Q: What does DFT-PBEsol give for cubic CoSn (Pm-3m)?
A: The density of states N(E) averaged over approximately E_F ± 0.2 eV is 1.004 states/eV per atom, the ⟨v_F⟩ is 2.379 10⁵ m/s, the degree of spin polarisation around E_F is -61.46 %, the polycrystalline shear modulus in the Voigt-Reuss-Hill approximation is 17.60 GPa, the polycrystalline Young's modulus (Hill) is 50.64 GPa and the C11 is 151.8 GPa.

Task: estimate the DFT-r2SCAN result for tetragonal RuCoPtAl3 (P4mm).
Answer: density of states N(E) averaged over approximately E_F ± 0.2 eV 0.291 states/eV per atom, degree of spin polarisation around E_F 4.22 % and maximum spin magnetic moment on a single atom 0.711 μ_B

Task: estimate the DFT-PBEsol result for cubic Cs2AuCoF6 (Fm-3m).
Answer: crystallographic density D_x 6.624 g/cm^3 and average nearest-neighbor distance ⟨d_NN⟩ 2.171 Å

Task: estimate the DFT-PBEsol result for Ca2ZnN2 (I4/mmm) (on the lattice of Sr2ZnN2).
Answer: average nearest-neighbor distance ⟨d_NN⟩ 2.066 Å and average nearest-neighbor distance at the 5-coordinate Ca site 2.651 Å

Q: What does DFT-r2SCAN give for a nanosheet of ordered GaSe0.25S0.75 (uniaxially strained in-plane by +0.8%, normal to a shortest lattice vector)?
A: The a is 3.639 Å, the lattice parameter b is 6.355 Å, the average nearest-neighbor distance ⟨d_NN⟩ is 2.356 Å, the thickness between the outermost atoms is 4.690 Å, the minimum first-shell distance around S is 2.334 Å and the longest S bond length in the first coordination shell is 2.357 Å.

Q: What does DFT-PBE give for CdZnSeS (Pmm2) (-3% biaxial strain in the (001) plane, other dimensions held) (remark: doubtful)?
A: The total (electronic + ionic) dielectric constant is 9.9.

Task: estimate the r2SCAN+rVV10 result for monoclinic NiPS3 (C2/m) (+1% (001) biaxial strain).
Answer: a 5.857 Å, lattice parameter b 10.15 Å, c lattice constant 6.604 Å, crystallographic density D_x 3.292 g/cm^3, average nearest-neighbor distance ⟨d_NN⟩ 2.120 Å and minimum first-shell distance around P 2.035 Å
Experiment gives NiPS3 (monoclinic layered, C2/m) a = 5.816, b = 10.074, c = 6.621 Å (single crystal, 293 K, single-crystal XRD, on the paper's own axes).

Q: What does DFT-PBEsol give for a nanosheet of ZnCl2?
A: The calculated lowest direct band-gap energy E_dir is 4.632 eV.